Simulation summary

With PET-OMat-S (machine-learned potential), we obtain for HfSi3C2Ge2 (P3m1) (at a pressure of 6 GPa) a volume of 14.5 Å³/atom.
Calculations on gallium(III) arsenide with RPBE+D3 yield a formation energy of -0.37 eV/atom. Experimentally, it has a formation enthalpy of -17 kcal/mol (298 K).
Calculations on beta-antimony tritelluride with PBE+D3 (remark: doubtful: it includes the strain energy of another functional's geometry) yield a formation energy of -0.07 eV/atom. As measured, Sb2Te3 (rhombohedral, R-3m) has a formation enthalpy of -56.5 kJ/mol (298 K).
With r2SCAN, we obtain for wolfram (I4/mmm) a density of states within about 0.4 eV of the Fermi level of 0.591 states/eV per atom.
With SevenNet-0 (machine-learned potential), we obtain for CeZrNi4 (F-43m) (+1% uniaxial strain along [111]) a volume of 14.7 Å³/atom.
With MACE-MPA-0 (machine-learned potential), we obtain for CrTi2N3 (P-3m1) a bulk modulus of 244 GPa.
Calculations on NbNO (I41md) (+2% uniaxial strain along [110]) with HSE06@PBE yield a calculated smallest direct gap of 2.840 eV. Measurements on NbNO (P21/c) find a band gap of 2.1 eV (film).
Calculations on hcp magnesium metal (at a pressure of 2 GPa) with SCAN (remark: doubtful) yield a mean Fermi velocity of 9.163 10⁵ m/s.
Calculations on BaCaRuO4 (I4mm) (-3% (001) biaxial strain) with PBEsol yield a strain normal to the (001) plane of 1.950 %.
With PBE, we obtain for LiMnAsO4 (I-4) (+1.6% uniaxial strain along [001]) a mean transverse strain of -0.703 %.
With PBEsol, we obtain for InAl5P6 (P3m1) a calculated band gap of 1.27 eV.
With PBE, we obtain for HfZrTiSiO8 (P2) (under biaxial strain of +2% in the (100) plane, other dimensions fixed) (remark: doubtful) a hole mass (harmonic mean over directions) of 3.341 m_e.
Calculations on BaPd2P2 (P4/mmm) with PBEsol yield a density of states within about 0.2 eV of the Fermi level of 0.320 states/eV per atom.
With PBE+U, we obtain for CaCuOS (Pmmm) a volume of 16.6 Å³/atom.
Calculations on lithium bismuthate (R-3c) (same cell size and shape as LiNbO3) with HSE06 yield a calculated band gap of 2.45 eV. In the lab, unstrained LiBiO3 (Pccn) shows an optical gap of 1.7 eV (diffuse reflectance).
With PBE+U, we obtain for CoIO4 (Pnma) a formation energy of -0.94 eV/atom.
Calculations on ordered Mn2Ga0.5Al0.5B2 (Cmmm) (-1% (010) biaxial strain) with PBEsol yield a net magnetic moment of 0.13 μB/atom.
With rigid-ion Morse (force field), we obtain for ordered Ba0.5Ca0.5SnO3 (P4/mmm) (remark: without LO-TO splitting) a highest zone-center phonon frequency of 790 cm-1.
Calculations on HfZr4O10 (I4/mmm) (-0.75% biaxial strain in the (001) plane) with SevenNet-l3i5+D3(BJ) (machine-learned potential) yield an energy relative to the unstrained cell of 1.897 meV/atom and a mean in-plane stress, positive in tension of -3.591 GPa.
With PBE, we obtain for Zr3Mo2N5 (R-3m) a density of states within about 0.2 eV of the Fermi level of 0.494 states/eV per atom.
With SCAN, we obtain for sodium ferrite (P41212) (relaxed from P212121) (remark: not the ground state; doubtful: it includes the strain energy of another functional's geometry) an energy relative to the P41212 structure of 0.12 meV/atom.
With PBE, we obtain for SnSi2CGe2 (Imm2) (under biaxial strain of +2.4% in the (001) plane, other dimensions fixed) a calculated band gap of 0.00 eV.
With GW (G₀W₀@PBE), we obtain for CsKCl2 (R-3m) (+1% biaxial strain in the (0001) plane) a calculated band gap of 7.64 eV.
With r2SCAN, we obtain for La2CH2 (I-4m2) (at a pressure of 4 GPa) a lattice constant a of 4.050 Å, a lattice constant c of 14.25 Å, a density of 4.148 g/cm³, a mean distance to the nearest neighbour of 2.337 Å, a shortest distance from H to its first shell of neighbours of 2.307 Å and a longest distance from H to its first shell of neighbours of 2.382 Å.